Simulation summary

Ti5ZnGa2 (100) surface (space group I4/mmm, no. 139), slab thickness = 4.0 Å by HISS => density of states within about 0.2 eV of the Fermi energy 0.674 states/eV per atom
Au3In3Sn2 (space group Pmm2, no. 25) by hybrid DFT (HSE06) (remark: doubtful: it includes the strain energy of another functional's geometry) => E_form 0.01 eV/atom
Sc2Pd8Te (space group P4/mmm, no. 123), neutral interstitial H atom, supercell size: 33 atoms, reference: pure elements by DFT (PBEsol) => E_form -0.07 eV
SnGe4Si9 (space group R3m, no. 160), neutral Si vacancy (site 5 of 9), 42-atom host supercell by hybrid DFT (HSE06) => density of states within about 0.4 eV of the Fermi energy 0.114 states/eV per atom
Li2MgIn (space group Fm-3m, no. 225) by hybrid DFT (HSE06) => density of states within about 0.4 eV of the Fermi energy 0.254 states/eV per atom
Zr2PbO2 (space group I4/mmm, no. 139), Hf on the Zr site, dopant: Hf, 10% by DFT (PBEsol) => density of states within about 0.4 eV of the Fermi energy 0.455 states/eV per atom
K2Se5 (space group C2/m) by DSH => calculated largest Eg near the Fermi energy 1.737 eV, calculated electronic gap between occupied and empty levels 1.737 eV
YbPt3 (111) surface (space group Pm-3m, no. 221), slab thickness = 9.3 Å by hybrid DFT (HSE06) => density of states within about 0.2 eV of the Fermi energy 1.173 states/eV per atom
TiNi2Al5 (space group I4/mmm), neutral C interstitial, 32-atom cell by DFT-LDA => density of states within about 0.4 eV of the Fermi energy 0.320 states/eV per atom
Sr2Sn2Se3S (space group Cm) by hybrid DFT (HSE06) => mass density 4.862 g/cm^3, average nearest-neighbor distance 2.818 Å, a-axis lattice constant 13.82 Å, unit-cell parameter b 6.103 Å, length of lattice vector c 6.143 Å, conventional unit cell angle β 116.0 degrees
InSeO3F (010) surface (space group P-1, no. 2), slab thickness = 12.4 Å by hybrid DFT (HSE06) => calculated bandgap 4.06 eV
Ag4Zn2Al (space group Cmmm, no. 65), neutral Al vacancy, 28-atom host supercell by hybrid DFT (HSE06) => density of states within about 0.4 eV of the Fermi energy 0.257 states/eV per atom
Ta10Nb3 (010) surface (space group P-1, no. 2), slab thickness = 10.8 Å by r2SCAN+SOC (remark: doubtful: it includes the strain energy of another functional's geometry) => surface energy γ 2.87 J m-2
LaScAu4In2 (space group R-3m, no. 166), Cd on the Au site (14-fold site), 1 out of 16 by DFT (r2SCAN) => density of states within about 0.4 eV of the Fermi energy 0.421 states/eV per atom
wolframite-type MgMoO4 (001) surface (space group P2/c, no. 13), slab thickness = 9.8 Å by TM => calculated bandgap 3.31 eV; vs measured: bulk MgMoO4 (C2/m): band gap 4.97 eV (single crystal, optical absorption edge)
CuInSn (110) surface (space group F-43m, no. 216), slab thickness = 4.5 Å by DFT-LDA => workfunction 4.32 eV
KNa2Sb (110) surface (space group Fm-3m, no. 225), slab thickness = 10.9 Å by hybrid DFT (HSE06) => EA 2.37 eV; vs measured: KNa2Sb (cubic, Fm-3m): electron affinity 1 eV (p-type photocathode)
LiCaCoH6, film with its surfaces parallel to the (110) planes, roughly 9 angstroms thick by DFT (PBEsol) => VBM depth below vacuum 4.79 eV
FeNiZn2 (110) surface (space group P4/mmm, no. 123), slab thickness = 7.4 Å by vdW-DF2 => magnetic moment per atom 0.55 μB/atom
TeO3 (space group R-3c, no. 167), Y on the Te site, 1 out of 8 by DFT (r2SCAN) => total spin magnetic moment of the cell 3 μ_B, maximum spin magnetic moment on a single atom 0.297 μ_B
Nb6FePd (space group Pm-3) by DFT-LDA => density of states within about 0.4 eV of the Fermi energy 0.975 states/eV per atom
Ba3LaAg4 (space group P4/mmm, no. 123), neutral native La interstitial, 32-atom host supercell by TASK => density of states within about 0.4 eV of the Fermi energy 0.723 states/eV per atom
Sn6CuAg5 (space group R-3, no. 148) by hybrid DFT (HSE06) => density of states within about 0.4 eV of the Fermi energy 0.329 states/eV per atom
ordered Ta0.6Nb0.4W (space group P2/m, no. 10) by DFT (r2SCAN) => minimum interatomic distance 2.779 Å
A15 Ta3Au, vanadium on the Au site, dopant: V, 25% by SCAN => density of states within about 0.4 eV of the Fermi energy 0.742 states/eV per atom
ordered MgSe0.5Te0.5 (110) surface (space group P4/mmm, no. 123), slab thickness = 17.1 Å by r2SCAN+SOC (remark: doubtful: it includes the strain energy of another functional's geometry) => surface energy γ 0.22 J m-2
HfWCr4 (space group F-43m), Cu substituting for Cr, 1 in 16 by DFT (r2SCAN) => substitution energy 0.42 eV
CsLiCdO2 (010) surface (space group P-1, no. 2), slab thickness = 5.6 Å by SCAN+rVV10 => EA 2.03 eV
BaCu8P4 (100) surface (space group P-1, no. 2), slab thickness = 15.1 Å by HISS (remark: doubtful: it includes the strain energy of another functional's geometry) => surface energy γ 0.91 J m-2
PdPtF8 (space group Imm2) by hybrid DFT (HSE06) (remark: doubtful: the cell and its end members may not have kept one structure) => alloy formation enthalpy from the I41md parent compounds PdF4 and PtF4 -3.079 meV/atom
ordered Hg0.5Zn0.5S (010) surface (space group Pna21, no. 33), slab thickness = 4.0 Å by HISS => VBM depth below vacuum 6.96 eV
La2Zn2In3 (space group P21/m, no. 11) by r2SCAN+SOC => density of states within about 0.4 eV of the Fermi energy 0.410 states/eV per atom